Computed values

DD-r²SCANH with spin-orbit coupling run on ZnGeAsP (I212121) finished: calculated band gap = 1.54 eV
DFT (r2SCAN) run on Hf4ThN6 (Cmcm) finished: calculated band gap = 0.00 eV
DD-RSH-CAM with spin-orbit coupling run on Cs2TiW3O12 (R-3m) finished: calculated band gap = 4.52 eV [lab value: CsTi0.5W1.5O6 (alloy, Fd-3m): band gap 3.5 eV (diffuse reflectance)]
DFT (r2SCAN) run on NbW3 (Fm-3m) finished: calculated band gap = 0.00 eV
hybrid DFT (HSE06) run on In3AsSe6 (P-1) finished: calculated band gap = 1.43 eV
DD-RSH-CAM with spin-orbit coupling run on La2H4Se (P-3m1) finished: calculated band gap = 1.17 eV
G0W0 with spin-orbit coupling run on PdSr2O3 (Immm) finished: calculated band gap = 2.16 eV
hybrid DFT (HSE06) run on Ru8MgSr7F48 (P1) finished: calculated band gap = 2.36 eV
G0W0 with spin-orbit coupling run on Al2Te2S (Pmmn) finished: calculated band gap = 2.95 eV
DFT-PBEsol run on WInO4 (P-1) finished: calculated band gap = 0.43 eV
hybrid DFT (HSE06) run on In5P3Te3 (Cm) finished: calculated band gap = 1.10 eV
r²SCAN+U+rVV10 run on Ni2GeO4 (Fd-3m) finished: calculated band gap = 2.81 eV